DFT results

* MgHg₂S₃ (Imm2), (010)-oriented surface, 18.4 Å film: HSE calculated band gap 1.8 eV
* Sc₂SbS (R3m), (112̄0)-oriented surface, 5.6 Å film: r²SCAN+SOC calculated band gap 0.0 eV
* HfGaAlTl (F222): HSE calculated band gap 0.0 eV
* Nb₅Cr₄Fe (P4/mmm), (110)-oriented surface, 4.3 Å film: HSE calculated band gap 0.0 eV
* Hf₂Pt₂S₃Se₅ (Cm), two-dimensional (2D) nanosheet, 2 layers: sX-LDA calculated band gap 0.8 eV
* CsICl₆ (R3̄m), (112̄0)-oriented surface, 20.0 Å film: HSE calculated band gap 3.1 eV
* Sc₅In₂Al (I4/mmm), (100)-oriented surface, 4.5 Å film: GGA-PBEsol calculated band gap 0.0 eV
* Ta₂W₂VC₅ (I4/mmm), (110)-oriented surface, 6.5 Å film: HSE calculated band gap 0.0 eV
* RuRh₃Co₂ (P3m1): HISS calculated band gap 0.0 eV
* Al₂Se₂S₃ (C2/m): PBE0 calculated band gap 2.6 eV
* MgPb3SnS5 (R3m): HSEsol calculated band gap 0.4 eV
* ScCu₃Ga₂ (P6₃/mmc): HISS calculated band gap 0.0 eV
* ordered Mg₀.₅Zn₁.₅La (P4/mmm): vdW-DF3-opt2 calculated band gap 0.0 eV
* Mn₃Co (I4/mmm), (100)-oriented surface, 3.5 Å film: HSE12 calculated band gap 0.0 eV
* PtAuCuIn (I4̄m2): GGA-PBEsol calculated band gap 0.0 eV
* MoP (I41md), (110) surface, 5.6 Å film: GGA-PBEsol calculated band gap 0.0 eV [experimental value: bulk MoP (P-6m2): band gap 0 eV (a metal, no gap)]
* B₃PAsSb (Cm), (010)-oriented surface, 3.4 Å film: HISS+SOC calculated band gap 2.3 eV
* MoN (Pm3̄m): HSE calculated band gap 0.0 eV [experimental value: MoN (hexagonal, ordered, P63mc): band gap 0 eV (a metal, no gap)]
* CaRhZn (Pnma), (010)-oriented surface, 6.6 Å film: r²SCAN+SOC calculated band gap 0.0 eV
* Sc2AlB3N6 (P31m): QSGW calculated band gap 4.1 eV
* TiNiAl₂, (001) thin film, about 12 Å thick (on the ordered crystal's own axes), with Ge for the outermost Al: HSE calculated band gap 0.0 eV
* Pt2S3Se (P21/m): sX-LDA calculated band gap 0.5 eV
* BaPtPdAl₂ (Cmme), (110)-oriented surface, 6.7 Å film: v2-sregTM calculated band gap 0.0 eV
* Sr2CuSi (R3m), (11-20) surface, 10.4 Å film: r²SCAN+SOC calculated band gap 0.0 eV
* TlNbOF₄ (C2): HSE calculated band gap 5.0 eV
* Y₄Co₄InGa (P4/m): PBEsol+DMFT calculated band gap 0.0 eV
* YbB₆ (Pm3̄m), (110)-oriented surface, 11.6 Å film: N12 (remark: 4f levels left out) calculated band gap 0.0 eV [experimental value: bulk YbB6 (Pm-3m): band gap 0.3 eV (approximate, between B 2p valence and Yb 5d conduction states)]
* MnZn₂N₃ (Cmc2₁): HSE (remark: not the ground state; doubtful) calculated band gap 0.8 eV
* UFeAs₂ (P4/nmm): TM calculated band gap 0.0 eV
* SrAuP (P6₃/mmc), (112̄0)-oriented surface, 6.5 Å film: mTASK calculated band gap 0.9 eV
* SrZn₂InGa (Imm2): HSE calculated band gap 0.0 eV
* VGe₂ (Fmmm): LDA calculated band gap 0.0 eV